Computed values

Q: What does DFT-r2SCAN give for BN in Fmm2?
A: The computed widest DOS gap near the Fermi level E$_F$ is 3.911 eV and the computed HOMO-LUMO gap is 3.911 eV.
As measured, BN (P63/mmc) has an optical gap of 5.96 eV (luminescence excitation).